First-principles data

According to DFT-LDA, rhombohedral MgIn₂O₄ in R3m, No. 160 (remark: doubtful: it includes the strain energy of another functional's geometry) has a formation energy of -2.18 eV per atom. At the SCAN0 level, monoclinic Cs₂SiS₃ in C2/m, No. 12 shows a calculated smallest direct gap of 5.018 eV. At the HISS level, orthorhombic WTiSi₂ in Imm2, No. 44 shows a volume of 14.3 Å³ per atom. According to evGW@r2SCAN, tetragonal Ba₂OTe in P4/nmm, No. 129 has a calculated band gap of 3.25 eV. When it is measured, the optical gap is 3.0 eV (approximate value). According to TPSS, B2 RhAl in Pm3̄m, No. 221 has a density of states within about 0.2 eV of the Fermi level of 0.278 states/eV per atom and a mean Fermi velocity of 5.051 10⁵ m/s. At the r²SCAN level, cubic Mg₂HfO₄ in Fd3̄m, No. 227 shows a lowest optical phonon at the zone centre (negative if imaginary) of 125.8 cm⁻¹, a mean lattice thermal conductivity at 300 K of 19.47 W/(m K) and a mean lattice thermal conductivity at 300 K with a single isotope of each element of 19.76 W/(m K). According to PET-OMat-S (machine-learned potential), VPd5Zn in P4/mmm has a formation energy of -0.26 eV per atom. According to PBEsol+DMFT, hexagonal WCoP in P6̄2m, No. 189 has a largest lasting moment of a d shell in the paramagnet of 0.119 μB, a largest instantaneous moment of a d shell of 1.367 μB and a mass enhancement of the quasiparticles of 1.165. According to HSE, antifluorite Li2Te in Fm-3m (-0.5% biaxial strain in the (001) plane) has a volume of 22.5 Å³ per atom. When unstrained Li2Te (Fm-3m) is measured, the volume is 22.93 Å³/atom (diffraction). At the PBEsol+D3 level, rhombohedral Te₂Se in R3m, No. 160 shows a calculated smallest direct gap of 0.693 eV. According to HISS+SOC, tetragonal TlK₄CuO₂S in P4/mmm, No. 123 has a bulk modulus of 30 GPa. According to WC, Si3GeO8 in Pmmm has a calculated smallest direct gap of 4.062 eV. At the PBEsol+DMFT level, rhombohedral WVTe₄ in R3m, No. 160 (on the lattice of WMoTe4) shows a largest lasting moment of a d shell in the paramagnet of 0.762 μB, a largest instantaneous moment of a d shell of 2.006 μB and a mass enhancement of the quasiparticles of 1.711. At the HISS level, AuCd2InS4 in I-42m shows a calculated band gap of 1.64 eV. According to SevenNet-0 (machine-learned potential), monoclinic CdCu₂SnTe₃Se in Cm, No. 8 has a bulk modulus of 45 GPa. According to DFT-LDA, tetragonal ScYN₂ in P4/nmm, No. 129 (remark: without LO-TO splitting) has a highest zone-center phonon of 620 cm⁻¹. According to WC, trigonal CSi₃ in P3m1, No. 156 has a density of states within about 0.2 eV of the Fermi level of 0.206 states/eV per atom and a mean Fermi velocity of 5.063 10⁵ m/s. According to HSEsol+SOC, Hf2TaNbGe2 in Immm has a calculated band gap of 0.00 eV. According to PET-OMat-S (machine-learned potential), hexagonal Hf₂GaN in P6₃/mmc, No. 194 (remark: without LO-TO splitting) has a highest zone-center phonon of 532 cm⁻¹. At the HSE level, zinc-blende BeSe in F4̄3m, No. 216 shows a calculated smallest direct gap of 5.376 eV. Experiment gives it a smallest direct gap of 5.5 eV (zincblende, direct gap at zone centre). At the DD-r2SCANH level, Rb2HfI6 in R-3 shows a calculated band gap of 4.11 eV. At the r²SCAN level, rhombohedral CaZnPH in R3̄m, No. 166 shows an electron effective mass of 0.43 electron masses. At the LDA (VWN) level, cubic perovskite CsHgF₃ (-3.6% biaxial strain in the (111) plane) (remark: doubtful) shows a hole mass (harmonic mean over directions) of 0.777 m_e. At the HSE level, orthorhombic CoMo₃ in Immm, No. 71 (-0.5% uniaxial strain along [001]) shows a density of states within about 0.2 eV of the Fermi level of 0.527 states/eV per atom, a spin polarisation near the Fermi level of 1.83 % and a largest spin moment on one atom of 2.113 μB. At the r²SCAN level, hexagonal HfTa₂ in P6̄m2, No. 187 shows a density of 15.52 g/cm³, a mean distance to the nearest neighbour of 2.813 Å, a lattice constant a of 4.870 Å, a lattice constant c of 2.815 Å and a mean distance from the Ta site to its first shell of neighbours of 3.052 Å. At the HSE level, trigonal Ca₂AsH in P3̄m1, No. 164 shows a lowest optical phonon at the zone centre (negative if imaginary) of -502.8 cm⁻¹. According to HSE, tetragonal Cs₂ZnF₅ in P4/mmm, No. 123 (-1% biaxial strain in the (001) plane) (remark: doubtful: the average over energy may be far from the value at the Fermi level itself, and can even change the other way) has a density of states within about 0.2 eV of the Fermi level of 0.653 states/eV per atom. At the PBEsol+SOC level, tetragonal TiVGe in P4/nmm, No. 129 shows a density of states within about 0.2 eV of the Fermi level of 0.556 states/eV per atom. According to HSE, tetragonal NbWAl in I4mm, No. 107 (on the lattice of VWAl) has a calculated band gap of 0.00 eV. At the r²SCAN level, triclinic HfSe₂BrCl in P1, No. 1 (remark: doubtful: it includes the strain energy of another functional's geometry) shows an energy of mixing from HfSe2Cl2 and HfSe2Br2 in the P-1 structure of 3.478 meV/atom. At the DFT-LDA level, monoclinic ordered SrZr₀.₅Ti₀.₅O₃ in Pm, No. 6 (remark: doubtful: it includes the strain energy of another functional's geometry) shows a formation energy of -3.49 eV per atom. According to PBEsol+D3, cubic Ba₂AuP in Fm3̄m, No. 225 has a formation energy of -0.88 eV per atom.